First-principles data

Al<sub>4</sub>Ni<sub>3</sub>Pt (Cmmm, No. 65)
functional: PBEsol
volume: 12.4 Å³ per atom

Cd3MgS2Te2 (R3m)
functional: PET-OMAD-S (machine-learned potential)
volume: 28.8 Å³ per atom

Y<sub>3</sub>Ca (P-6m2, No. 187)
functional: PBEsol
volume: 33.0 Å³ per atom

ordered Sb<sub>2</sub>Se<sub>0.5</sub>Te<sub>2.5</sub> (C2/m, No. 12)
functional: LDA
volume: 31.4 Å³ per atom

ordered In<sub>0.5</sub>Ga<sub>0.5</sub> (P-6m2, No. 187)
functional: PBEsol
volume: 22.1 Å³ per atom

ScLi<sub>2</sub>RbSb<sub>2</sub> (P-3m1, No. 164)
functional: SG4
volume: 26.3 Å³ per atom

RbAgCaH4 (I4mm)
functional: r2SCAN
volume: 18.8 Å³ per atom

KGdPo2 (P63/mmc)
functional: PBEsol
volume: 37.5 Å³ per atom

Hf<sub>4</sub>CN<sub>2</sub> (I-4m2, No. 119)
functional: HSEsol
volume: 13.3 Å³ per atom

Mo<sub>3</sub>HfSe<sub>2</sub>Te<sub>6</sub> (P3m1, No. 156)
functional: r2SCAN+rVV10
volume: 25.5 Å³ per atom

ScHfZr3 (Cm), +2.4% biaxial strain in the (001) plane
functional: vdW-DF2
volume: 24.7 Å³ per atom

Zn<sub>2</sub>CdMg<sub>2</sub>O<sub>5</sub> (R-3m, No. 166), uniaxial strain ε = +0.75% along [1-100]
functional: PET-MAD-S 1.6 (machine-learned potential)
volume: 10.2 Å³ per atom

LaAuSn (P63mc)
functional: PET-OMat-S (machine-learned potential)
volume: 26.5 Å³ per atom

Cd3ZnS4 (I-42m)
functional: PBEsol
volume: 23.2 Å³ per atom

AgSrSi<sub>3</sub> (I4mm, No. 107), ε<sub>biax</sub> = +2.4% in the (110) plane
functional: r2SCAN
volume: 20.3 Å³ per atom

BiNa<sub>2</sub>Cs (Pmmn, No. 59), at 6 gigapascals
functional: OFR2
volume: 27.0 Å³ per atom

Cu<sub>3</sub>Ag<sub>2</sub>Ir (P2/m, No. 10)
functional: HSE06
volume: 14.1 Å³ per atom

RuHf<sub>3</sub>CN<sub>3</sub> (Pm-3m, No. 221)
functional: MACE-MPA-0 (machine-learned potential)
volume: 11.5 Å³ per atom

Al<sub>4</sub>Mg (I4/m, No. 87)
functional: MACE-MPA-0 (machine-learned potential)
volume: 17.5 Å³ per atom

PdK<sub>2</sub>F<sub>3</sub>Cl (Amm2, No. 38)
functional: PBEsol
volume: 19.7 Å³ per atom

TiZrBa<sub>2</sub>N<sub>4</sub> (P4mm, No. 99), ε<sub>biax</sub> = +1.2% in the (001) plane
functional: HSE06
volume: 17.1 Å³ per atom

InAg<sub>2</sub>Ta (P2/m, No. 10)
functional: vdW-DF
volume: 20.1 Å³ per atom

TlCs<sub>2</sub>Cl<sub>3</sub> (Immm, No. 71), ε<sub>biax</sub> = +0.75% in the (001) plane
functional: r2SCAN
volume: 39.8 Å³ per atom

TiNiCuIn (F-43m)
functional: LDA
volume: 13.6 Å³ per atom

TlHSe (P-1)
functional: SevenNet-l3i5+D3(BJ) (machine-learned potential)
volume: 25.5 Å³ per atom

A15 IrMo<sub>3</sub>
functional: r2SCAN
volume: 15.4 Å³ per atom

CsCl-type PdLi (Pm-3m, No. 221), ε<sub>biax</sub> = +2% in the (111) plane
functional: r2SCAN
volume: 13.3 Å³ per atom
experiment: unstrained PdLi (Pm-3m): volume = 13.31 Å³/atom (diffraction)

CuRb<sub>5</sub>Sb<sub>2</sub> (R-3m, No. 166)
functional: PET-OMat-S+D3(BJ) (machine-learned potential)
volume: 38.7 Å³ per atom

ordered In<sub>0.6</sub>Ga<sub>0.4</sub>Bi (R3m, No. 160)
functional: PET-OMAD-S (machine-learned potential)
volume: 35.4 Å³ per atom

AuAgSr<sub>2</sub>O<sub>4</sub> (C2/m, No. 12)
functional: AM05
volume: 15.6 Å³ per atom

Cu3BiS4 (I-42m)
functional: PET-MAD-S 1.6 (machine-learned potential)
volume: 20.2 Å³ per atom

PbCa<sub>4</sub>Te<sub>5</sub> (I4/mmm, No. 139)
functional: r2SCAN
volume: 33.1 Å³ per atom